First-principles data

Q: What does LDA give for the (010) surface of Ge5STe4 (Cm) (6.1 Å film)?
A: The calculated E_g is 0.50 eV.

Q: What does optB86b-vdW give for a Se dopant on a P site (SeP) in Al₂NP (C222, No. 21) (under +0.8% of biaxial strain in the (110) plane (on the ordered crystal's own axes), 1 in 8)?
A: The DOS within ~0.4 eV of E_F is 0.061 states/eV per atom.

Task: estimate the RPBE result for BaPb2As2O8 (P1) (remark: doubtful: it includes the strain energy of another functional's geometry).
Answer: Pb₃As₂O₈–Ba₃As₂O₈ mixing energy (C2 endmembers as reference) 2.88 meV atom⁻¹

Q: What does HSE06@PBE give for an Al dopant on a Ga site (AlGa) in alpha-gallium nitride (1 in 18)?
A: The calculated largest gap near E_F is 3.325 eV and the calculated energy of the lowest unoccupied state relative to the highest occupied state is 3.325 eV.
In experiments on undoped GaN (P63mc), the band gap is 3.45 eV (298 K, direct).

Q: What does SevenNet-l3i5 (machine-learned potential) give for Ga₃PAsSb (P3m1, No. 156)?
A: The frequency of the lowest Γ-point optical mode (negative values denote imaginary frequencies) is 51.14 cm^-1.

Q: What does r²SCAN give for the ordered SnSi₁.₅Ge₀.₅C₂(112̄0) surface (R3m, No. 160) (3.4 Å film)?
A: The electron affinity (EA) is 3.93 eV.

Q: What does HSE03 give for the ordered HgS₀.₅Se₀.₅(112̄0) surface (P3m1, No. 156) (8.7 Å film)?
A: The calculated E_g is 1.44 eV.

Task: estimate the LAK result for Cs4Au7Sn2 (R-3m).
Answer: DOS within ~0.4 eV of E_F 0.259 states/eV per atom

Q: What does r²SCAN give for YbBiSb (Amm2) (remark: doubtful)?
A: The DOS within ~0.2 eV of E_F is 0.638 states/eV per atom.

Task: estimate the r²SCAN result for the neutral Si vacancy (VSi) (next to 4 Ni, 2 Pt and 2 Si) in ordered PtNiGe₀.₅Si₁.₅ (Pm, No. 6) (32-atom cell).
Answer: DOS within ~0.4 eV of E_F 0.249 states/eV per atom

Q: What does LDA give for the boron nitride(1 1 0) surface (F4̄3m, No. 216) (15.3 Å film)?
A: The ionization potential is 6.94 eV.

Task: estimate the PBE result for a neutral N vacancy (site 4 of 4) in GeSi2N4 (Cc) (28-atom cell, from the pure elements) (remark: doubtful).
Answer: E_form 3.93 eV

Task: estimate the PET-OMat-S (machine-learned potential) result for Ag₅HgSn₂ (Pm, No. 6).
Answer: G_VRH 12.93 GPa, aggregate Young's modulus Y (VRH) 36.30 GPa and isotropic Poisson ratio (VRH) 0.404

Q: What does LDA give for an isolated sheet of MoPI (P6₃mc, No. 186) (3 layers)?
A: The calculated E_g is 0.00 eV.

Q: What does PBE give for Mg2SnSiN4 (C2)?
A: The cell length a is 10.14 angstrom, the unit-cell edge length b is 4.743 angstrom and the c is 9.368 angstrom.

Task: estimate the LDA result for an isolated sheet of orthorhombic tin selenide (Pnma, No. 62) (2 layers).
Answer: electron affinity (EA) 3.84 eV
Measurements on SnSe (orthorhombic (GeS-type, Pnma)) find an electron affinity of 4.03 eV ((100) face, photoemission plus optical absorption).

Q: What does RPBE give for the Ti₂MnCo(1 1 0) surface (P4/mmm, No. 123) (8.4 Å film) (remark: doubtful: it includes the strain energy of another functional's geometry)?
A: The specific surface energy is 2.32 J/m^2.

Task: estimate the r²SCAN result for LiNbO3-type MgTiO3 (R3c).
Answer: calculated E_g 4.03 eV
In experiments on MgTiO3 (R-3), the band gap is 3.7 eV (298 K).

Q: What does PET-OMAD-S+D3(BJ) (machine-learned potential) give for NbSeSBr₂ (Cm, No. 8)?
A: The B_0 is 35 GPa.

Task: estimate the rev-vdW-DF2 result for a Br dopant on a Se site (BrSe) (site 1 of 4) in Pt₃TeSSe₄ (Cm, No. 8) (1 in 12).
Answer: DOS within ~0.4 eV of E_F 0.341 states/eV per atom

Task: estimate the PBEsol result for the neutral Zr vacancy (VZr) in ZrTa₂C₃ (P3̄m1, No. 164) (24-atom cell).
Answer: DOS within ~0.4 eV of E_F 0.262 states/eV per atom

Task: estimate the PBEsol result for the scandium oxide(112̄0) surface (R3̄, No. 148) (8.1 Å film).
Answer: electron affinity (EA) 2.74 eV

Task: estimate the r²SCAN result for YRh₂Si₂ (I4/mmm, No. 139).
Answer: DOS within ~0.4 eV of E_F 0.403 states/eV per atom

Task: estimate the PBE+D3(BJ) result for Bi3SbSe2Te4 (Cm).
Answer: cell length a 7.421 angstrom, unit-cell edge length b 4.283 angstrom and c 19.80 angstrom